First-principles data

With DFT-r2SCAN, we obtain for Hf4NbMoC2N4 (No. 1) a crystal density of 11.94 g/cm3, an avg. NN distance rNN of 2.203 Å, a lattice parameter a of 5.375 Å, a b-axis length of 5.380 Å, a lattice constant c of 5.460 Å and an average distance d_avg from N to the 6 nearest atoms of 2.254 Å.

When Bi2Te2Se (kawazulite, R-3m) is measured, the density is 7.5 g/cm³. With r²SCAN+D3(BJ), we obtain for Bi2Te2Se (No. 8) a crystal density of 7.464 g/cm3, an avg. NN distance rNN of 3.010 Å, a lattice parameter a of 21.28 Å, a b-axis length of 4.288 Å, a lattice constant c of 7.391 Å and a lattice parameter β (conventional cell) of 97.11 deg.

Calculations on Pt2I3Br2Cl (P1) with DFT-r2SCAN yield a crystal density of 6.312 g/cm3, an avg. NN distance rNN of 2.504 Å, a lattice parameter a of 6.715 Å, a b-axis length of 6.795 Å, a lattice constant c of 12.96 Å and an average distance d_avg from I to the 2 nearest atoms of 2.772 Å.

Experiment gives TiNiO3 (R-3) a density of 5.08 g/cm³. Experiment gives TiNiO3 (R3c) a = 5.039, c = 13.84 Å (film, high-resolution X-ray diffraction). With DFT-r2SCAN, we obtain for LiNbO3-type TiNiO3 (remark: not the ground state) a crystal density of 5.125 g/cm3, an avg. NN distance rNN of 1.896 Å, a lattice parameter a of 5.011 Å, a lattice constant c of 13.81 Å and an average distance d_avg from Ti to the 6 nearest atoms of 1.995 Å.

Calculations on GaAl7Sb4As4 (No. 25) with DFT-HSE06 yield a crystal density of 4.180 g/cm3, an avg. NN distance rNN of 2.533 Å, a lattice parameter a of 4.185 Å, a b-axis length of 8.371 Å, a lattice constant c of 11.86 Å and an average distance d_avg from As to the 4 nearest atoms of 2.502 Å.

With DFT-r2SCAN, we obtain for Y10CdAg (No. 139) a crystal density of 5.007 g/cm3, an avg. NN distance rNN of 3.391 Å, a lattice parameter a of 5.101 Å, a lattice constant c of 28.28 Å, an average distance d_avg from Ag to the 8 nearest atoms of 3.188 Å and an average distance d_avg from Cd to the 8 nearest atoms of 3.188 Å.

Calculations on Nb4VW3 (Cmmm) with DFT-r2SCAN yield a crystal density of 12.26 g/cm3, an avg. NN distance rNN of 2.762 Å, a lattice parameter a of 9.008 Å, a b-axis length of 9.138 Å, a lattice constant c of 3.205 Å and an average distance d_avg from V to the 8 nearest atoms of 2.767 Å.

Calculations on Nb2Cr6Sn (No. 71) with DFT-r2SCAN yield a crystal density of 8.249 g/cm3, an avg. NN distance rNN of 2.512 Å, a lattice parameter a of 2.986 Å, a b-axis length of 8.959 Å, a lattice constant c of 9.278 Å and an average distance d_avg from Nb to the 14 nearest atoms of 2.805 Å.